First-principles data

crystal & symmetry & system & theory & remark & result & measured \\
\hline
PtIn2 intermetallic & #225 & (1 1 1) surface, 3.7 Å film & DFT (PBE) & - & density of electronic states g(E) within roughly 0.2 eV on either side of the Fermi level 0.695 states/eV per atom & - \\
rock-salt TiN & Fm-3m & (110) surface, 8.9 Å film & rev-vdW-DF2 & - & density of electronic states g(E) within roughly 0.2 eV on either side of the Fermi level 0.411 states/eV per atom & - \\
ordered In0.5Ga0.5S & #187 & Cd incorporated on the In sublattice, 1 in 8 & PBE0 & - & calculated maximum gap around the Fermi energy 1.508 eV; calculated highest occupied to lowest unoccupied eigenvalue gap 0.000 eV & - \\
rock-salt LiCl & Fm-3m & neutral Cl vacancy, 54-atom cell, Li-rich & PET-OMat-S (machine-learned potential) & - & formation enthalpy -0.16 eV & - \\
lithium aluminum gallium sulfide Li3AlGa2S6 & #5 & - & r2SCAN+D3(BJ)-ATM & - & average ε_∞ 5.050 & - \\
Ga2AlPAs2 & #119 & - & DFT (PBEsol) & - & average electron effective mass 0.08 mₑ & - \\
FeMoGe2 & P21 & - & DFT (PBE) & - & magnetic moment 0.46 μB per atom & - \\
Si3Ge2Sn & #44 & (1 0 0) surface, 8.1 Å film, hydrogen-capped & DFT (PBE) & - & conduction band minimum below the vacuum level 3.61 eV & - \\
copper diselenide (CuSe2) & #58 & (1 0 0) surface, 12.5 Å film & r2SCAN+rVV10 & - & calculated E_gap 0.00 eV & bulk CuSe2 (phase not stated): band gap = 0 eV (a metal, no gap) \\
cubic strontium titanium oxide & #221 & - & DFT (PBE) & - & calculated E_gap 1.89 eV & band gap = 3.2 eV (bulk) \\
PbSnSeTe & #160 & (11-20) surface, 4.4 Å film & DFT (PBE) & - & conduction band minimum below the vacuum level 3.55 eV & - \\
ordered MgSn0.5Si0.5N2 & #82 & Zn incorporated on the Mg sublattice (site 1 of 2), 1 in 8 & DFT-LDA & doubtful: it includes the strain energy of another functional's geometry & energy of substitution 1.46 eV & - \\
β-Sn3N4 & P63/m & (0001) surface, 8.7 Å film & PBE+D3 & - & work function φ 5.71 eV & - \\
LaPt2GeSi & P4/nmm & (100) surface, 8.7 Å film & MACE-MPA-0 (machine-learned potential) & - & surface energy per unit area 1.04 J m⁻² & - \\
ordered Ta0.25Nb0.75N & #25 & - & r2SCAN meta-GGA & - & a-axis length 2.949 angstrom; unit-cell parameter b 5.758 angstrom; unit-cell parameter c 5.108 angstrom; density 9.874 g cm⁻³; mean nearest-neighbor separation 2.221 angstrom; mean interatomic distance between nitrogen and its 6 nearest neighbouring atoms 2.230 angstrom & - \\
ordered AgCl0.6Br0.4 & #71 & (1 0 0) surface, 3.9 Å film & DFT (PBEsol) & - & surface energy per unit area 0.16 J m⁻² & - \\
scandium aluminum nitride Sc2AlN3 & #71 & - & HSE06 hybrid DFT & - & calculated E_gap 1.56 eV & - \\
cubic boron arsenide & #216 & (1 1 0) surface, 15.2 Å film & r2SCAN meta-GGA & - & mean nearest-neighbor separation 2.051 angstrom; vertical distance between the film's topmost and bottommost nuclei 13.88 angstrom; minimum nearest-neighbour distance 2.000 angstrom & - \\
Mo3CP2 & #155 & Ta incorporated on the Mo sublattice, 16.7% Ta & DFT (PBEsol) & - & density of electronic states g(E) within roughly 0.4 eV on either side of the Fermi level 0.380 states/eV per atom & - \\
NiCuAl2 intermetallic & #123 & Pt incorporated on the Cu sublattice, 12.5% Pt & DFT (PBE) & - & density of electronic states g(E) within roughly 0.4 eV on either side of the Fermi level 0.263 states/eV per atom & - \\
PdNi intermetallic & #59 & (0 0 1) surface, 16.2 Å film & vdW-DF-cx & - & density of electronic states g(E) within roughly 0.2 eV on either side of the Fermi level 1.764 states/eV per atom; spin polarisation near the Fermi level -80.98 %; maximum spin magnetic moment on a single atom 0.857 Bohr magnetons & - \\
rucklidgeite (PbBi2Te4) & #166 & 2D form, 2 layers & DFT-LDA & - & calculated minimum vertical band gap 0.549 eV & - \\
Nb2C & P-3m1 & (11-20) surface, 12.5 Å film & DFT (PBE) & - & density of electronic states g(E) within roughly 0.2 eV on either side of the Fermi level 0.568 states/eV per atom & - \\
GeSnSSe & R3m & neutral Ge vacancy, 28-atom cell, from the pure elements & rev-vdW-DF2 & doubtful & formation enthalpy 1.21 eV & - \\
wurtzite zinc telluride & - & (11-20) surface, 4.3 Å film & HSE06@PBE & - & calculated minimum vertical band gap 3.478 eV & ZnTe (P63mc): optical gap = 3.13 eV (nanostructure, 1.5 nm, (11-20) face, UV-Vis absorption) \\
L12 Au3Ag & #221 & - & DFT (PBEsol) & - & density of electronic states g(E) within roughly 0.2 eV on either side of the Fermi level 0.266 states/eV per atom; average Fermi velocity 10.05 10⁵ m/s & - \\
ordered ScMg0.5Zn0.5AlO4 & #44 & - & DFT (PBEsol) & - & mean atomic volume 10.7 Å³/atom & - \\
strontium zirconium tin oxide Sr2ZrSnO6 & #87 & (1 0 0) surface, 8.7 Å film & HSE06@PBE & - & ionization energy 7.25 eV & - \\
potassium manganese iron arsenide KMnFeAs2 & #67 & - & DFT (PBEsol) & - & mean atomic volume 19.1 Å³/atom & - \\
ordered In0.6Al0.4P & #44 & neutral In-on-Al antisite, 30-atom cell & HSE06@PBE & - & calculated maximum gap around the Fermi energy 1.899 eV; calculated highest occupied to lowest unoccupied eigenvalue gap 1.899 eV & In0.6Al0.4P (alloy, P63mc): band gap = 2.23 eV (nanostructure, 300 K, photoluminescence) \\
ordered CaSe0.75S0.25 & #221 & - & DFT (PBEsol) & - & G_Hill 36.59 GPa; polycrystalline Young's modulus (Hill) 90.06 GPa; mixing enthalpy with respect to Fm-3m CaS and Fm-3m CaSe 11.74 meV/atom; isotropic Poisson ratio (VRH) 0.231; longitudinal sound speed in the polycrystalline material 5.359 km s⁻¹; polycrystalline transverse sound velocity 3.171 km s⁻¹ & - \\
SnPb3Se2Te2 & #139 & - & MS2 & doubtful: it includes the strain energy of another functional's geometry & formation energy per atom -0.38 eV atom⁻¹ & - \\